Computed values

According to r2SCAN meta-GGA, Ti₃Ta₅Ir₈Cu₃Si₈ (Amm2) has a bulk modulus B0 of 220 GPa. According to r2SCAN meta-GGA, CdSnS2 (Pnma) has a bulk modulus B0 of 31 GPa. At the r2SCAN meta-GGA level, half-Heusler MgPtSb shows a bulk modulus B0 of 105 GPa. At the r2SCAN meta-GGA level, Hf₂TiAu₂C₂ (R3̄m) shows a bulk modulus B0 of 171 GPa. According to r2SCAN meta-GGA, Ti12Co14Al33 (R3m) has a bulk modulus B0 of 144 GPa. At the r2SCAN+rVV10 level, cubic HgF₂ shows a bulk modulus B0 of 111 GPa. Experimentally, it has a bulk modulus of 94.4 GPa (powder, high-pressure X-ray diffraction). At the r2SCAN meta-GGA level, Pt₄CuAl (Cm) shows a bulk modulus B0 of 234 GPa. According to r2SCAN meta-GGA, Sc₃Ni₂Zn (Fd3̄m) has a bulk modulus B0 of 102 GPa. At the r2SCAN meta-GGA level, VNiPt (Ama2) shows a bulk modulus B0 of 237 GPa. According to r2SCAN+U, V₇SiO₂₀ (P1̄) has a bulk modulus B0 of 28 GPa. At the r2SCAN+rVV10 level, 1T-MoS₂ shows a bulk modulus B0 of 52 GPa. As measured, MoS2 (P63/mmc) has a bulk modulus of 53.4 GPa (powder, energy-dispersive synchrotron XRD in a diamond anvil cell). At the r2SCAN+U level, La₂MoO₆ (I4₁/acd) shows a bulk modulus B0 of 104 GPa. At the r2SCAN meta-GGA level, CsSc₂PaS₄ (R3̄m) shows a bulk modulus B0 of 75 GPa. At the r2SCAN meta-GGA level, Sr3Lu4O9 (R32) shows a bulk modulus B0 of 126 GPa. At the r2SCAN meta-GGA level, Ba₃Sr₄O₇ (Immm) shows a bulk modulus B0 of 82 GPa. At the r2SCAN meta-GGA level, Li₃Hf₉N₁₁ (P2/m) shows a bulk modulus B0 of 217 GPa.